Simulation summary

We ran r2SCAN on Ti$_3$SnH (Pm$\bar{3}$m, No. 221) (remark: the magnetic order is undecided) and found that its maximum magnetic moment on an individual atom is 0.26 μ_B, its magnetic polarization J is 0.00 T, its Fermi-level spin polarization magnitude is 0.0 % and its magnetic energy difference ΔE = E$_{other}$ − E$_{FM}$ (lowest-energy other order) is -3 meV per magnetic atom.

We ran r2SCAN+U on BaMnSi$_2$O$_6$ (Fdd2, No. 43) and found that its maximum magnetic moment on an individual atom is 3.98 μ_B, its magnetic polarization J is 0.00 T and its magnetic energy difference ΔE = E$_{other}$ − E$_{FM}$ (lowest-energy other order) is -1 meV per magnetic atom.

We ran PBE+U on MgFe$_2$Cr$_3$O$_8$ (R$\bar{3}$m, No. 166) and found that its volume is 10.8 Å3/atom.

We ran r2SCAN on RbTlMgF$_6$ (Imma, No. 74) (spin polarization neglected) and found that its ρ is 4.59 g cm⁻³ and its atomisation energy per atom is 3.94 eV/atom.

When Na$_2$CdS$_2$ (C2/c, No. 15) is calculated with r2SCAN, the ρ is 3.05 g cm⁻³ and the atomisation energy per atom is 2.91 eV/atom.

When InGaF$_6$ (R$\bar{3}$, No. 148) is calculated with r2SCAN, the computed smallest direct gap is 5.59 eV.

When ZrAl$_2$Si (I4/mmm, No. 139) is calculated with PBE, the ρ is 4.26 g cm⁻³, the energy above the convex hull of competing phases is 29 meV atom⁻¹, the atomisation energy per atom is 4.87 eV/atom and the Fermi-level density of states is 0.45 per eV per atom.

When Be$_4$Cr$_3$O$_{13}$ (P$\bar{4}$, No. 81) is calculated with r2SCAN, the computed band gap is 3.02 eV.

We ran r2SCAN+rVV10 on Ag$_3$I$_2$Br (Immm, No. 71) and found that its magnetization M is 0.00 Bohr magnetons per atom.

When Li$_4$Ba$_3$Ge$_2$N$_6$ (C2/m, No. 12) is calculated with r2SCANh, the formation energy from the elements is -0.66 eV/atom.

When Na2O (Fm-3m) is calculated with QSGW with the vertex, the vertex-corrected QSGW band gap is 5.81 eV and the lowest direct QP bandgap (QSGW incl. vertex correction) is 5.81 eV.

When Ni$_6$CuAl (P4/mmm, No. 123) is calculated with r2SCAN, the magnetization M is 0.36 Bohr magnetons per atom.

When akimotoite (MgSiO$_3$) (R$\bar{3}$, No. 148) is calculated with HSE06, the computed band gap is 8.14 eV. Measurements on MgSiO3 (enstatite, Pbca) find a band gap of 8.8 eV (300 K, normal-incidence specular reflectance).

We ran r2SCAN+U on Mn$_4$Mo$_3$O$_{13}$ (P$\bar{4}$3m, No. 215) and found that its formation energy from the elements is -1.91 eV/atom.

When CrOF (Pmmn, No. 59) is calculated with HSE06, the computed band gap is 4.09 eV.

When TiBr2 (P-3m1) is calculated with r2SCAN+rVV10, the maximum magnetic moment on an individual atom is 1.50 μ_B and the magnetic polarization J is 0.00 T.

We ran r2SCAN on Ga4Mn8Y (I-4m2) and found that its formation energy from the elements is -0.18 eV/atom.

We ran r2SCAN+rVV10 on O2-LiCoO2 (P63mc) and found that its volume is 7.9 Å3/atom. When LiCoO2 (R-3m) is measured, the volume is 8.06 Å³/atom (diffraction).

We ran r2SCAN on NpO$_3$ (Pnma, No. 62) and found that its computed smallest direct gap is 1.60 eV.

When BaSmAuSe3 (Cmcm) is calculated with PBE (remark: 4f moments left out), the magnetization M is 0.00 Bohr magnetons per atom.

We ran r2SCAN on Zr$_3$Ru$_3$As$_4$ (I$\bar{4}$3d, No. 220) and found that its formation energy from the elements is -0.62 eV/atom.

When half-Heusler TaRhSn is calculated with r2SCAN, the ρ is 11.47 g cm⁻³, the energy above the convex hull of competing phases is -112 meV atom⁻¹ and the atomisation energy per atom is 6.08 eV/atom.

When Li$_5$In$_4$ (P$\bar{3}$m1, No. 164) is calculated with r2SCAN, the formation energy from the elements is -0.38 eV/atom.

When MgBeSe$_2$ (I$\bar{4}$2d, No. 122) is calculated with r2SCAN, the formation energy from the elements is -1.16 eV/atom.